DFT results

Crystal & Space group & Case & Theory & Remark & Result & experiment \\
\hline
AlO & Imm2 & on the lattice of GaO & hybrid DFT (HSE06) & - & elastic Debye temperature 621.0 K & - \\
CuNiO2 & C2/c & - & DFT-PBEsol & - & density of states within about 0.2 eV of the Fermi level 0.293 states/eV per atom; spin polarisation near the Fermi level 34.85 %; largest spin moment on one atom 0.689 μB & - \\
Sr₂GePtO₆ & Fm-3m & - & EV93 & - & reflectance at 589 nm 19.93 %; refractive index at 589 nm 2.570; extinction coefficient at 589 nm 0.306; refractive index at 193 nm 1.691; extinction coefficient at 193 nm 0.696 & - \\
C₈H₁₀ & Pbca & -4.5% (100) biaxial strain & HSE06+D3 & without LO-TO splitting & highest zone-center phonon frequency 3437 cm⁻¹ & - \\
YLa₃Cd₂O₈ & Amm2 & - & hybrid DFT (HSE06) & - & calculated smallest direct gap 2.036 eV; median energy of the optical transitions 8.516 eV & - \\
Ga₃Co₄V & Cmcm & 10 GPa & PBEsol+DMFT & - & largest lasting moment of a d shell in the paramagnet 0.315 μB; largest instantaneous moment of a d shell 1.783 μB; mass enhancement of the quasiparticles 1.579 & - \\
ZrTeSe2 & Pm & on the lattice of ZrTeS2 & rev-vdW-DF2 & - & density of states within about 0.2 eV of the Fermi level 0.205 states/eV per atom & - \\
Ga2Te5 & I4/m & +2.25% shear strain between [001] and [100] & DFT (r2SCAN) & doubtful & hole mass (harmonic mean over directions) 0.471 m_e & - \\
CsCuAs & C2/m & -1.5% biaxial strain in the (100) plane, other dimensions held & DFT (r2SCAN) & doubtful: the k-mesh, or the interpolation on it, may be too coarse & energy relative to the unstrained cell 3.355 meV/atom; mean in-plane stress, positive in tension -1.071 GPa & - \\
GaMn₂Ta & P4/mmm & +3.6% (001) biaxial strain & DFT-PBEsol & - & strain normal to the (001) plane -3.935 % & - \\
ordered Ta₀.₇₅Nb₀.₂₅ & Cmcm & - & DFT (LDA) & - & density of states within about 0.2 eV of the Fermi level 1.360 states/eV per atom & - \\
CO₂-I & - & 4 GPa & DFT-PBEsol & doubtful & hole mass (harmonic mean over directions) 3.474 m_e & - \\
HfCu₂Cs₂Se₄ & P2 & ordered C222 structure with 50% unlike-atom pairs & hybrid DFT (HSE06) & - & volume 28.9 Å³ per atom & - \\
Au₂U & Cmmm & +2% (001) biaxial strain & DFT (LDA) & - & volume 19.4 Å³ per atom & unstrained Au2U (P-3m1): volume 20.30 Å³/atom (diffraction) \\
ilmenite SnCdO₃ & R-3 & -1.2% [1-100] uniaxial strain & DFT (r2SCAN) & - & mean electron effective mass 0.21 electron masses & - \\
PuGe2 & P6/mmm & - & DFT-PBEsol & not the ground state & net magnetic moment 1.85 μB per atom & - \\
F & R-3m & 4 GPa & r²SCAN+D3(BJ) & doubtful: two programs disagree under rVV10 & hole mass (harmonic mean over directions) 2.962 m_e & - \\
CrCuO₄ & Cmcm & +1.6% [100] uniaxial strain & DFT-PBEsol & doubtful: this method may have relaxed the cell to another structure than the given one & density of states within about 0.4 eV of the Fermi level 0.428 states/eV per atom & - \\
Au₈Fe₃ & C2/m & - & SevenNet-l3i5 (machine-learned potential) & doubtful: it relaxed to a cell whose proportions differ from the given one's by over 8% & formation energy 0.11 eV per atom & - \\
CuAg₂PO₄ & P1 & uniaxial [001] strain of +1.6%, laterally clamped & ωB97X & - & calculated smallest direct gap 7.248 eV & - \\
Ni₂Pt₅Fe₂Si & P4/mmm & - & PET-OMat-S (machine-learned potential) & - & shear modulus (Hill average) 57.20 GPa; Young's modulus (Hill average) 156.3 GPa; elastic constant C11 307.5 GPa; elastic constant C12 114.6 GPa; elastic constant C13 164.0 GPa; elastic constant C33 250.0 GPa & - \\
TaGe & Fm-3m & - & WC & - & bulk modulus 165 GPa & - \\
Sn₂NiMgO₆ & R3 & - & DFT-PBEsol & - & largest spin moment on one atom 1.570 μB & - \\
bcc V & - & uniaxial [111] strain of +2.25%, laterally clamped & EV93 & - & density of states within about 0.2 eV of the Fermi level 1.811 states/eV per atom; mean Fermi velocity 3.817 10⁵ m/s & - \\
Cs₃H₂F & Cmmm & - & DFT (LDA) & doubtful: it includes the strain energy of another functional's geometry & formation energy -1.11 eV per atom & - \\
Al₃GaMg₂O₈ & R3m & +2.4% (10-10) biaxial strain & DFT-PBEsol & - & mean electron effective mass 0.33 electron masses & - \\
Ga₂Ni & P4/mmm & - & DFT (LDA) & - & density of states within about 0.2 eV of the Fermi level 0.462 states/eV per atom; mean Fermi velocity 6.966 10⁵ m/s & - \\
TiZnF₆ & Fm-3m & - & evGW0@r²SCAN & doubtful: the step to a band edge, which was taken from another method's bands, may not hold here & calculated band gap 9.97 eV & - \\
MnP-type ZrTe & - & - & MS-PBEl & - & volume 24.4 Å³ per atom & volume 24.20 Å³/atom (293 K, diffraction) \\
Co₂SmP₂ & I4/mmm & -1.6% [001] uniaxial strain & BEEF-vdW & - & volume 14.7 Å³ per atom & - \\
Pb₂Sn₂SSe₃ & P3m1 & 4.5 GPa & TASK & - & mean electron effective mass 0.21 electron masses & - \\
Y2PdSi & P21/m & - & MACE-MPA-0 (machine-learned potential) & - & lowest optical phonon at the zone centre (negative if imaginary) 73.23 cm⁻¹ & - \\